DFT results

We ran r2SCAN on Re3B (Cmcm) and found that its V/N is 12 Å³/atom. Experimentally, it has a volume of 12.21 Å³/atom (diffraction).
We ran PBE on TeMoO$_{6}$ (P2$_{1}$/m) (remark: doubtful: it includes the strain energy of another functional's geometry) and found that its formation energy per atom is -0.9 eV atom⁻¹.
We ran HSE06@PBE on PbZrO2Se (P4/mmm) and found that its calculated smallest direct gap is 1.464 eV.
When Ag$_{2}$Ga (P$\bar{6}$2m) is calculated with PBE, the V/N is 17 Å³/atom.
We ran PBE+D3(BJ) on ordered W$_{0.5}$Mo$_{0.5}$S$_{2}$ (P$\bar{6}$m2) (at 1.5 GPa) and found that its conduction-band effective mass is 0.52 m0.
When an ultrathin sheet of ordered GeS$_{0.5}$Se$_{0.5}$ (-1% equibiaxial in-plane strain) is calculated with PBEsol, the ⟨d$_{NN}$⟩ is 2.442 Å, the thickness between the outermost atoms is 2.497 Å and the shortest Ge nearest-neighbour distance is 2.367 Å.
We ran r2SCAN on Cu2PbO2 (C2/c) (-2.25% biaxial strain in the (010) plane) and found that its calculated smallest direct gap is 1.009 eV. When unstrained Cu2PbO2 (C2/c) is measured, the band gap is 1.7 eV (powder, optical measurement).
When RuCo2Si6 (P-3m1) (-3% uniaxial strain along [0001]) is calculated with MACE-MPA-0 (machine-learned potential), the strain energy E$_{s}$ is 5.712 meV atom⁻¹ and the uniaxial stress (tension positive) is -4.636 GPa.
We ran rSCAN on SnGe$_{2}$Se$_{3}$ (P$\bar{3}$m1) (remark: doubtful: it includes the strain energy of another functional's geometry) and found that its formation energy per atom is -0.2 eV atom⁻¹.
We ran PBE on antiperovskite Cr$_{3}$GaN (Pm$\bar{3}$m) (remark: without LO-TO splitting) and found that its highest Γ-point phonon frequency is 647 cm-1.
When AuGaTe2 (P4/nmm) (-1.5% biaxial strain in the (001) plane) is calculated with PBE, the lattice parameter along the a axis is 4.075 Å, the unit-cell parameter c is 11.72 Å, the volumetric mass density is 8.904 g/cc, the ⟨d$_{NN}$⟩ is 2.882 Å, the shortest Ga nearest-neighbour distance is 2.882 Å and the distance from gallium to the furthest atom in its first coordination sphere is 2.894 Å.
We ran r2SCAN on 6H-perovskite Ba$_{3}$Ru$_{2}$FeO$_{9}$ and found that its max. atomic spin moment m$_{s}$ is 4.030 μB.